r²SCAN predicts that Hf₅C₂N₃ (space group R3̄m) has a cell volume per atom of 11.9 Å³ per atom.
GGA-PBEsol gives Cd₃MgSn₂O₈ (space group Pm) (+1% biaxial strain in the (100) plane) a cell volume per atom of 12.4 Å³ per atom.
GGA-PBEsol predicts that GeSi₂O₆ (space group C2/c) (on the lattice of SnSi2O6) has a conduction-band effective mass of 0.51 mₑ.
GGA-PBEsol gives Ba₂ZrTiO₆ (space group Pmm2) (-2.25% biaxial strain in the (001) plane, other dimensions held) a theoretical Eg of 2.39 eV. In experiments on unstrained Ba2ZrTiO6 (alloy, Pm-3m), the band gap is 3.3 eV (diffuse reflectance).
GGA-PBEsol gives Pt₂GeSi (space group Pm) (at 6 GPa) a density of electronic states g(E) within roughly 0.4 eV on either side of the Fermi level of 0.248 states/eV per atom.
MACE-MPA-0 (machine-learned potential) gives RhCo3 (space group Pmm2) (remark: without LO-TO splitting) a highest-frequency Γ mode without LO–TO splitting of 252 1/cm.
SCAN predicts that TiZn3 (space group Pm-3m) (on the lattice of VZn3) has a density of electronic states g(E) within roughly 0.2 eV on either side of the Fermi level of 0.661 states/eV per atom and a mean Fermi speed of 4.037 10⁵ m/s.
GGA-PBEsol gives KBiHf₂O₆ (space group I4̄2m) a lowest ω_opt(Γ) (< 0 if imaginary) of -147.1 1/cm, an average electronic part of the relative permittivity of 5.868, a directionally averaged long-wavelength refractive index of 2.422 and a birefringence n∥ − n⊥ relative to the optic axis of 0.021.
GGA-PBE predicts that YSc₂InN₄ (space group R3m) has a cell volume per atom of 12.7 Å³ per atom.
GGA-PBEsol predicts that PdNiGeSi (space group Pm) (-2% uniaxial strain along [100]) has a density of electronic states g(E) within roughly 0.4 eV on either side of the Fermi level of 0.284 states/eV per atom, an energy relative to the unstrained structure of 2.541 meV atom⁻¹ and a uniaxial stress (tension positive) of -2.956 GPa.
GGA-PBEsol predicts that ScYO₃ (space group R3̄c) (on the lattice of ScLuO3) (remark: doubtful) has a theoretical direct gap Eg,dir of 3.582 eV.
r²SCAN+D3(BJ)-ATM predicts that HfPt₃SSe₇ (space group Pm) (remark: doubtful: it relaxed to a cell whose proportions differ from the given one's by over 8%) has a formation energy from the elements of -0.69 eV atom⁻¹.
LAK predicts that CaZrPd₄P₄ (space group C2/m) (+1% biaxial strain in the (100) plane, other dimensions held) has a theoretical Eg of 0.00 eV.
GGA-PBEsol gives a nanosheet of CrOBr (chromium oxybromide) (-3% biaxial strain in its plane) an average distance from each atom to its closest neighbor of 2.092 angstrom, a distance between the outermost atomic planes of 5.451 angstrom, a distance from bromine to the closest atom in its first coordination shell of 2.441 angstrom and a distance from Br to its farthest first-shell neighbor of 2.441 angstrom.
DFT-LDA gives β1-K₂ThF₆ a theoretical direct gap Eg,dir of 6.773 eV.
r²SCAN gives Ta₃Nb₃C₂N₄ (space group Cm) (at 5 GPa) a cell volume per atom of 10.6 Å³ per atom.
GGA-PBEsol gives AgInSTe (space group I2₁2₁2₁) (-2.25% uniaxial strain along [010]) an energy relative to the unstrained structure of 1.083 meV atom⁻¹ and a uniaxial stress (tension positive) of -0.527 GPa.
PET-MAD-S 1.6 (machine-learned potential) predicts that HfTiC₂ (space group Cmmm) has a cell volume per atom of 12.4 Å³ per atom.
GGA-PBEsol gives In₈P₃As₅ (space group Pm) (+1% biaxial strain in the (001) plane) a cell volume per atom of 27.5 Å³ per atom.
PET-OMat-S (machine-learned potential) gives ZrCr₂N₃ (space group I4/mmm) (remark: not the ground state) a formation energy from the elements of -0.85 eV atom⁻¹.
GGA-PBE gives HfTi₄Nb₂N₇ (space group R3m) a cell volume per atom of 10.3 Å³ per atom.
GGA-PBE predicts that Sc₄GaAl₂N₇ (space group R3m) has a conduction-band effective mass of 0.42 mₑ.
GGA-PBEsol gives cubic barium titanate (remark: doubtful) a harmonic average of the effective mass of holes over crystal directions of 1.145 mₑ.
DFT-LDA predicts that wurtzite boron phosphide has a C33 of 480.0 GPa and a C44 of 140.7 GPa.
GGA-PBEsol gives NaH₂N (space group I4̄) a cell volume per atom of 12.2 Å³ per atom. In the lab, NaH2N (Fddd) shows a volume of 11.79 Å³/atom (diffraction).
r²SCAN predicts that zinc-blende SiGe (space group F-43m) has a cell volume per atom of 21.3 Å³ per atom.
rev-vdW-DF2 predicts that 4H-silicon carbide (started as P63mc (form 1)) has a density of 3.187 g cm⁻³, an average distance from each atom to its closest neighbor of 1.891 angstrom, an a of 3.089 angstrom, a lattice parameter c of 10.12 angstrom and a minimum pair distance r_min around Si sites of 1.890 angstrom. When it is measured, the density is 3.21 g/cm³ (4-layer polytype, ceramic, sintered, mixed 4H/6H, powder with 0.6 wt% O) and a = 3.09, c = 10.08 Å (4H, 300 K).
GGA-PBEsol gives Al3As2Sb (space group I-4m2) (on the lattice of Ga3As2Sb) an average distance from each atom to its closest neighbor of 2.496 angstrom and a ⟨dNN⟩ (Al site, 4-fold coordination) of 2.519 angstrom.
GGA-PBE gives Mg₃SnSe₂Te₂ (space group Pmmm) (+2.25% uniaxial strain along [001]) a density of electronic states g(E) within roughly 0.2 eV on either side of the Fermi level of 0.063 states/eV per atom, an energy relative to the unstrained structure of 3.123 meV atom⁻¹ and a uniaxial stress (tension positive) of 1.684 GPa.
GGA-PBE predicts that Ir₂CoNi₅Si₈ (space group Pm) (+3% biaxial strain in the (001) plane) has a density of electronic states g(E) within roughly 0.4 eV on either side of the Fermi level of 0.341 states/eV per atom, an energy relative to the unstrained structure of 19.58 meV atom⁻¹ and an average in-plane stress (tensile positive) of 7.825 GPa.
MACE-MPA-0 (machine-learned potential) predicts that Cu₂ZnO₄ (space group I4₁/amd) has a formation energy from the elements of -0.88 eV atom⁻¹.
GGA-PBE predicts that Ag₅NBr₂ (space group R3̄m) has a theoretical Eg of 0.00 eV.